r2SCAN predicts that a Zn substitutional on Ga in Y$_5$Ir$_2$Ga (space group Fmmm) (substituted fraction x = 1/4) has a unit-cell parameter a of 10.87 Å, a b lattice parameter of 10.87 Å, a c of 13.34 Å, a ⟨d⟩ from the doped site to its 10 NNs of 3.284 Å and a volume change per atom of 0.183 %.
HSE06 gives Ba$_4$SiGe(11$\bar{2}$0) (space group R$\bar{3}$m) (5.5 Å thick) an EA of 1.96 eV.
HSE06 predicts that a Cu substitutional on Ag in AgCNS (space group Pnnm) (substituted fraction x = 1/8) has a theoretical largest E$_g$ near the Fermi energy of 3.313 eV and a theoretical HOMO-LUMO energy gap ΔE$_{HL}$ of 3.313 eV. In the lab, AgCNS (C2/c) shows a band gap of 3.4 eV (powder, nanostructure, diffuse reflectance).
r2SCAN gives a C substitutional on B in AlB2-type YbB$_2$ (substituted fraction x = 1/36) a unit-cell parameter a of 3.216 Å, a c of 3.838 Å, a ⟨d⟩ from the doped site to its 3 NNs of 1.790 Å and a volume change per atom of -0.717 %.
r2SCAN+rVV10 gives a Zn substitutional on Ni in SrNiCu$_2$Ga$_4$ (space group R$\bar{3}$m) (substituted fraction x = 1/4) a DOS within ~0.4 eV of E$_F$ of 0.313 states/eV per atom.
vdW-DF-C09 gives the (101) surface of Zr4CoGa (space group P4/mcc) (6.2 Å film) (remark: doubtful: it includes the strain energy of another functional's geometry) a surface energy γ of 2.12 J/m^2.
PBEsol predicts that V substituting for Si (site 4 of 4) in SiO2 (space group C2) (12.5% V) has a unit-cell parameter a of 7.742 Å, a b lattice parameter of 11.96 Å, a c of 4.956 Å, a ⟨d⟩ from the doped site to its 4 NNs of 1.776 Å and a volume change per atom of 2.110 %.
r2SCAN gives a Ga substitutional on Si (4-fold site) in PuPt$_2$Si$_2$ (space group P4/nmm) (with 12.5% gallium) (remark: not the ground state) a DOS within ~0.4 eV of E$_F$ of 0.879 states/eV per atom, a spin polarization near the Fermi level of 44.50 %, a total spin moment m$_s$ of the cell of 21.04 μ_B and a largest local magnetic moment (spin contribution) of 5.027 μ_B.